First-principles data

compound  space group  system  functional  electron affinity [eV]  measured
(11-20) rhombohedral ordered HgS0.6Se0.4 surface  R3m  6.4 Å film  PBEsol  4.58  -
(100) tetragonal In2GaAs3 surface  I-4m2  8.4 Å film  PBEsol  4.04  -
(11-20) rhombohedral ScInO3 surface  R3c  10.8 Å film  LDA  4.90  -
(111) cubic cesium zirconium iodide surface  -  20.0 Å film  PBEsol  3.81  -
Sn  P63/mmc  (0001) surface, 3.8 Å film, hydrogen-capped  RPBE  4.21  -
calcium chloride  -  slab model of the (111) surface, about 8 Å thick  r²SCAN  1.77  -
zirconium oxide  -  slab model of the (100) surface, about 7 Å thick  PBE  3.90  -
(100) orthorhombic In2AlSb2As surface  Imm2  6.6 Å film  PBE  4.52  -
(11-20) trigonal GeSi2 surface  P3m1  3.9 Å film, hydrogen-capped  rSCAN  2.85  -
InN  F-43m  (110) surface, 3.5 Å film  PBEsol  4.35  InN (P63mc): electron affinity 5.8 eV (approximate)
(100) tetragonal ordered AlP0.8As0.2 surface  I-4  17.6 Å film  revTPSS  4.57  -
(11-20) hexagonal CaFCl surface  P6_3/mmc  7.8 Å film  r²SCAN  1.30  -
Ga2AlP3  I-4m2  (100) surface, 5.8 Å film  PBE  5.08  -
(001) rock-salt tin(II) selenide surface  Fm-3m  11.9 Å film  PBE  3.79  SnSe (orthorhombic (GeS-type, Pnma)): electron affinity 4.03 eV ((100) face, photoemission plus optical absorption)
Nb2O5  Pmmn  (010) surface, 12.9 Å film  PBEsol  4.63  Nb2O5 (phase not stated): electron affinity 4.33 eV
InGa5P6  Cm  (010) surface, 17.5 Å film  r²SCAN  4.28  -
beta-Si3N4  P63/m  (0001) surface, 5.9 Å film  PBE  3.88  Si3N4 (amorphous): electron affinity 2.1 eV
Bi2Sb2S3Te3  -  nanosheet  r²SCAN  4.64  -
(110) orthorhombic ordered Sn0.5Si0.5O2 surface  C222_1  10.2 Å film  HSE06@PBE  5.36  -
ScGaO3  C2/m  (001) surface, 5.9 Å film  LDA  4.55  -
hexagonal boron nitride  P-6m2  nanosheet, 1 layer  revTPSS  0.95  BN (cubic, F-43m): electron affinity -0.3 eV
Cu2InAlO4  P-3m1  (11-20) surface, 4.6 Å film  PBEsol  4.13  -
(11-20) rhombohedral In3GaAlP5 surface  R3m  8.1 Å film  LAK  3.82  -
hafnon (hafnium orthosilicate)  -  (110) surface plane, 7.0 Å film  PBEsol  3.65  -
(010) monoclinic Al6P2As3Sb surface  Cm  6.1 Å film  PW91  4.36  -
(100) orthorhombic Sr2Ca2Bi2O surface  Imm2  9.6 Å film  PBEsol  2.70  -
(100) tetragonal LaSbOSe2 surface  P4/nmm  4.1 Å film  PBE  4.45  -
rhombohedral bismuth triselenide  -  nanosheet, 2 layers  LDA  5.25  -
rhombohedral HfZrTiSe6  R3  nanosheet, 2 layers  rev-vdW-DF2  5.49  -
In2BrI  Amm2  (110) surface, 9.8 Å film  PBEsol  3.59  -
(010) orthorhombic Mg2HgZnO4 surface  Amm2  15.9 Å film  revPBE+D3(BJ)  4.88  -
ordered GeTe0.5Se0.5  -  nanosheet  PBE  3.38  -